C11H8N4 (P21/m): theory against experiment

Volume. In the lab it is 10.39 Å³/atom (293 K, diffraction). Calculations give 9.54 Å³/atom with r2SCAN+rVV10.